DFT results

Within Tersoff (force field), 4H-SiC (-0.8% uniaxial strain along [0001]) is found to have an average volume per atom of 10.3 Å³ per atom. In the lab, unstrained SiC (R3m) shows a volume of 10.33 Å³/atom (diffraction). Within PBE0@PBE, an ultrathin sheet of lead zinc telluride PbZnTe2 (-0.5% biaxial strain in its plane) (remark: doubtful) is found to have an electron affinity of 3.70 eV.